| Crystal | Space group | Case | experiment | Theory | Remark | Result |
|---|---|---|---|---|---|---|
| Ca3Au4Zn2In2 intermetallic | P-3m1, No. 164 | neutral native Au interstitial, simulation box of 33 atoms | - | DFT (PBEsol) | - | density of states N(E) averaged over approximately EF ± 0.4 eV 0.439 states/eV per atom |
| AlGa2BAs4 | R3m, No. 160 | neutral Al vacancy defect, simulation box of 72 atoms | - | HSE06 hybrid DFT | - | calculated maximum gap around the Fermi energy 0.536 eV; calculated occupied-unoccupied gap 0.000 eV |
| Ni3ZnSi2 | P6/mmm | neutral Zn-on-Si antisite, 36-atom cell, from the pure elements | - | PET-MAD-S 1.6 (machine-learned potential) | - | formation enthalpy 1.0 eV |
| Nb2Mo3Se10 | Cm | sheet, 1 layer | - | HSE06+D3(BJ) | - | calculated Eg 0.5 eV |
| Mg2HfIn intermetallic | P4/mmm, No. 123 | substitutional W on the Hf site, 1 of 8 replaced | - | r2SCAN meta-GGA | - | substitution energy 2.2 eV |
| Al3Ga2N2P3 | P1, No. 1 | neutral antisite Ga on the Al sublattice (site 2 of 3), simulation box of 30 atoms | - | HISS | - | calculated maximum gap around the Fermi energy 1.090 eV; calculated occupied-unoccupied gap 1.090 eV |
| HgPbBaO2Br2 | Cm, No. 8 | - | - | HSE06 hybrid DFT | - | mean atomic volume 26 Å³ per atom |
| MgCoCrS4 | Imma | - | - | PBEsol+DMFT | - | largest persistent d-electron local moment in the paramagnet 3.069 Bohr magnetons; largest unscreened (instantaneous) d-shell local moment 3.287 Bohr magnetons |
| CaPt2GeSi | P4/nmm | - | - | r²SCAN+SOC | - | mean atomic volume 18 Å³ per atom |
| In5NP3As | R3m, No. 160 | (11-20)-oriented surface, 8.1-Å-thick slab | - | r2SCAN meta-GGA | - | γ_surf 0.5 J/m2 |
| ordered CdSe0.625Te0.375 | Pm, No. 6 | neutral antisite Te on the Se sublattice (site 2 of 5), simulation box of 32 atoms | - | PBE0-1/3+SOC | - | calculated maximum gap around the Fermi energy 2.196 eV; calculated occupied-unoccupied gap 2.196 eV |
| α-LiGaO2 | R-3m | - | LiGaO2 (Pna21): band gap 5.6 eV (powder, optical band gap) | DD-RSH-CAM | - | calculated Eg 7.5 eV |
| RbLiSe | P4/nmm | neutral Li-on-Se antisite, 24-atom cell | - | HSE06 hybrid DFT | doubtful: the moment doesn't fit the electron count, so bands are partly filled on this k-mesh | calculated maximum gap around the Fermi energy 1.213 eV; calculated occupied-unoccupied gap 0.000 eV; total magnetization of the cell 0.750 Bohr magnetons; largest local magnetic moment (spin contribution) 0.021 Bohr magnetons |
| CuSi2P3 | Cc | S substituting for P (site 3 of 3), 1 in 18 | - | HSE06 hybrid DFT | - | calculated maximum gap around the Fermi energy 0.898 eV; calculated occupied-unoccupied gap 0.000 eV |
| aluminum hafnium zirconium carbide Al4Hf2ZrC6 | R-3m, No. 166 | substitutional Ga on the Al site (site 1 of 2), 1 of 16 replaced | - | DFT (PBEsol) | - | density of states N(E) averaged over approximately EF ± 0.4 eV 0.137 states/eV per atom |
| AgGa2Al3 intermetallic | C2/m, No. 12 | - | - | HSE06 hybrid DFT | doubtful: it includes the strain energy of another functional's geometry | formation enthalpy 0.0 eV per atom |